DFT results

GGA-PBEsol run on TiMoN2 [P3m1] finished: volume = 9.6 Å³ per atom
GGA-PBEsol run on RuVCN [P3m1] finished: volume = 9.1 Å³ per atom
GGA-PBE run on Ir2NiSi6 [I4/mmm] finished: volume = 14.9 Å³ per atom
LAK run on Ti2WN3 [I4/mmm] finished: volume = 10.0 Å³ per atom
PET-MAD-S 1.6 (machine-learned potential) run on InGa2AlSe6 [R3], +1.6% biaxial strain parallel to (0001) finished: volume = 22.7 Å³ per atom
vdW-DF-cx run on Y2AsPSe8 [I-4m2] finished: volume = 28.6 Å³ per atom
r2SCAN+D3(BJ) run on β-SiBr4 finished: volume = 33.4 Å³ per atom [measured: volume 33.91 Å³/atom (147 K, diffraction)]
LDA run on As2Se3 [R-3m] finished: volume = 21.8 Å³ per atom [measured: As2Se3 (P21/c): volume 25.62 Å³/atom (diffraction)]
GGA-PBEsol run on V4Hf2C5 [R-3m] finished: volume = 11.2 Å³ per atom
r²SCAN run on In4Ga3AlN8 [P3m1], -0.5% biaxial strain parallel to (11-20) finished: volume = 13.3 Å³ per atom
PET-OMAD-S (machine-learned potential) run on luzonite-type Ga3InP4 [P-43m] finished: volume = 21.4 Å³ per atom
r²SCAN run on ordered Hf0.75Ti0.25O2 [P2/m] finished: volume = 11.9 Å³ per atom
MEAM (force field) run on Fe2Mn [P-3m1] (remark: not the ground state) finished: volume = 12.0 Å³ per atom
GGA-PBE run on Ca3PBi [P-6m2] finished: volume = 36.8 Å³ per atom
GGA-PBE run on ordered Ga0.5Al0.5N [P3m1], +0.75% biaxial strain parallel to (11-20) finished: volume = 11.3 Å³ per atom
GGA-PBEsol run on Li2Cu3F6 [C2/m] finished: volume = 11.0 Å³ per atom
EAM (force field) run on Ni7Au [P4/mmm] finished: volume = 11.6 Å³ per atom
rev-vdW-DF2 run on AlB2N3 [Fmm2], at a pressure of 1.5 GPa finished: volume = 10.3 Å³ per atom
GFN1-xTB (tight binding) run on rock-salt TiN [Fm-3m], -1.5% biaxial strain parallel to (001) finished: volume = 9.0 Å³ per atom [measured: unstrained TiN (Fm-3m): volume 9.49 Å³/atom (diffraction)]
GGA-PBE run on Ca2TiNbO6 [P4/mmm] finished: volume = 12.4 Å³ per atom
r²SCAN run on Ca3Au8 [Im-3m], at a pressure of 4.5 GPa finished: volume = 21.1 Å³ per atom
GGA-PBE run on 3R-CuAlO2, +2.4% biaxial strain parallel to (0001) finished: volume = 10.7 Å³ per atom [measured: unstrained CuAlO2 (R-3m): volume 10.04 Å³/atom (diffraction)]
PET-OMAD-S+D3(BJ) (machine-learned potential) run on ordered Al0.5Ga0.5P [P-4m2] finished: volume = 19.8 Å³ per atom
GGA-PBEsol run on Al4Sb3Bi [Pmm2] finished: volume = 30.0 Å³ per atom